crystal & symmetry & system & theory & remark & result & measured \\
\hline
Au3NbSe2Te2 & Cmm2, orthorhombic & fixed Ag3NbSe2Te2 cell & PBEsol & - & calculated band gap 0.56 eV & - \\
C2Na2Pd & P-3m1, trigonal & under uniaxial strain of -2.4% in the [0001] direction & HSE06 & - & mean transverse strain 0.511 % & - \\
PPt5Zn & P4/mmm, tetragonal & - & vdW-DF-C09 & - & density of states within about 0.2 eV of the Fermi level 0.435 states/eV per atom & - \\
AlSe & Fm-3m & - & OFR2 & - & density of states within about 0.2 eV of the Fermi level 0.447 states/eV per atom; mean Fermi velocity 8.489 10⁵ m/s & - \\
Rh2InSn3 & Fmm2 & - & r2SCAN & - & volume 19.7 Å³/atom & - \\
Hf2N6TaV3 & R32, rhombohedral & fixed Hf2TaNb3N6 cell & PBEsol & - & phonon-limited resistivity at 300 K 99.1 μΩ cm & - \\
Ag5Bi2Cs & P3m1, trigonal & - & r2SCAN+SOC & - & density of states within about 0.2 eV of the Fermi level 0.343 states/eV per atom & - \\
InGa5P3As3 & P3m1 & - & PBEsol & - & energy of formation -0.29 eV/atom & - \\
iridium dinitride & P21/c, monoclinic & under uniaxial strain of -2.4% in the [010] direction & SCAN+rVV10 & - & calculated band gap 0.43 eV & - \\
anatase titania & I41/amd, tetragonal & - & PET-OMAD-S (machine-learned potential) & - & volume 11.3 Å³/atom & volume 11.35 Å³/atom (298 K, diffraction) \\
Pt8NiPd & P4/m & -1.6% biaxial strain in the (001) plane & r2SCAN & doubtful: the cells may be in different spin or electronic states, so their differences needn't come from the stated change & net moment 0.25 μB/atom & - \\
La3Zn2 & I4/mmm, tetragonal & - & PBEsol & without LO-TO splitting & top optical phonon 124 cm-1 & - \\
CuHfZr2 & P4/mmm, tetragonal & ε_biax = +1.6% in the (001) plane, all other strains zero & LDA & - & lowest optical phonon at the zone centre (negative if imaginary) 90.72 cm⁻¹ & - \\
LiNaRaSe4Sn & I-4, tetragonal & - & PBEsol & - & lowest optical phonon at the zone centre (negative if imaginary) 52.89 cm⁻¹; mean electronic relative permittivity 5.857; long-wavelength refractive index (mean over directions) 2.420; birefringence (extraordinary less ordinary index) -0.017 & - \\
zirconium trisulphide & P21/m, monoclinic & under uniaxial strain of +0.75% in the [100] direction & GFN1-xTB (tight binding) & doubtful: it relaxed to a cell whose proportions differ from the given one's by over 8% & calculated band gap 1.05 eV & unstrained ZrS3 (monoclinic, P21/m): optical gap 2.17 eV (single crystal, optical transmission) \\
PbSnSrTe3 & Imm2, orthorhombic & fixed CaSnPbTe3 cell & r2SCAN & without LO-TO splitting & top optical phonon 161 cm-1 & - \\
AgGaI4 & I-4, tetragonal & - & r2SCAN & - & energy of formation -0.68 eV/atom & - \\
CoCuTiW & Pmmm, orthorhombic & +2% axial strain along [001] at fixed cross-section & HISS & - & calculated band gap 0.00 eV & - \\
HOY & R-3m, rhombohedral & - & r2SCAN & - & lowest optical phonon at the zone centre (negative if imaginary) 132.6 cm⁻¹; mean electronic relative permittivity 4.332; long-wavelength refractive index (mean over directions) 2.082; birefringence (extraordinary less ordinary index) -0.054 & - \\
F6K3Zn & P-1, triclinic & ε_biax = +3% in the (001) plane, all other strains zero & HSE03 & doubtful: a missing or small moment may come from starting with too little spin, or none & density of states within about 0.2 eV of the Fermi level 0.668 states/eV per atom & - \\
La2Sn2Te & R-3m, rhombohedral & - & HSE06 & - & calculated band gap 0.00 eV & - \\
ordered Sn0.5Ge0.5 & P-6m2, hexagonal & under uniaxial strain of -1% in the [0001] direction & GFN1-xTB (tight binding) & - & volume 28.2 Å³/atom & - \\
Cd4HgSTe4 & R3m & - & HISS & - & calculated smallest direct gap 1.046 eV; hole mass (harmonic mean over directions) 0.218 m_e & - \\
barium trisulfide & P-421m, tetragonal & - & revPBE0 & - & calculated smallest direct gap 3.318 eV & BaS3 (P-421m): optical gap 2.6 eV (give or take 0.1, at room temperature, from a Tauc plot of transmittance, on a polycrystalline film) \\
AgSrZn & Imm2, orthorhombic & - & PBEsol & without LO-TO splitting & top optical phonon 146 cm-1 & - \\
BeHgMg2S3Te3Zn2 & P1, triclinic & - & PET-OMAD-S (machine-learned potential) & - & transverse speed of sound in a polycrystal 2.063 km/s; elastic Debye temperature 237.2 K & - \\
Ti6NbAlC4 & P-6m2 & - & HISS & - & volume 12.6 Å³/atom & - \\
AcHgIO6 & P312, trigonal & -1.5% (0001) biaxial strain & HSE06 & - & calculated smallest direct gap 3.264 eV & - \\
Ti2SiGe & Pmmm & - & BEEF-vdW & - & volume 15.4 Å³/atom & - \\
Zr2TiS2Se4 & P3m1 & - & rVV10 & - & lowest optical phonon at the zone centre (negative if imaginary) 22.73 cm⁻¹ & - \\
InBiO2 & P63/mmc & -1.2% biaxial strain in the (11-20) plane & PET-OMat-S (machine-learned potential) & - & energy relative to the unstrained cell 3.030 meV/atom; mean in-plane stress, positive in tension -2.423 GPa & - \\
ordered Ba0.75Ca0.25 & Fm-3m, cubic & - & MACE-MPA-0 (machine-learned potential) & - & energy of formation 0.02 eV/atom & - \\